| compound | space group | case | functional | remark | cell volume per atom [Å³/atom] | measured |
|---|---|---|---|---|---|---|
| rhombohedral Co4TaScLi2 | R-3m | - | MACE-MPA-0 (machine-learned potential) | - | 13.0 | - |
| cubic indium mononitride | - | - | DFT (LDA) | - | 15.1 | InN (P63mc): volume = 15.39 Å³/atom (diffraction) |
| rhombohedral VTaGe2 | R-3m | - | DFT-PBE | not the ground state | 17.1 | - |
| tetragonal ordered AlSb0.5As0.5 | P-4m2 | - | DFT (LDA) | - | 25.3 | - |
| Y2Se2HI | Pmm2 | +1.5% biaxial strain in the (010) plane | DFT-PBEsol | - | 23.9 | - |
| tetragonal ferrous tantalate | P42/mnm | non-spin-polarized | DFT-PBEsol | - | 10.8 | FeTa2O6 (P42/mnm): volume = 11.58 Å³/atom (diffraction) |
| T′-La2CuO4 | I4/mmm | - | DFT-PBEsol | - | 14.0 | La2CuO4 (Cmce): volume = 13.58 Å³/atom (diffraction) |
| cubic ordered Ba0.5Sr0.5TaO3 | Fm-3m | - | rSCAN | - | 13.4 | - |
| monoclinic Bi2Ba2O5 | P21/c | - | MACE-MPA-0 (machine-learned potential) | - | 20.2 | - |
| rock salt lanthanum monoselenide | Fm-3m | - | PET-MAD-S 1.6 (machine-learned potential) | - | 28.4 | volume = 27.82 Å³/atom (diffraction) |
| monoclinic Ga2InN3 | Cm | - | DFT-PBE | - | 13.1 | - |
| BiSb3Se2Te3S | Cm | - | MACE-MPA-0+D3(BJ) (machine-learned potential) | - | 29.4 | - |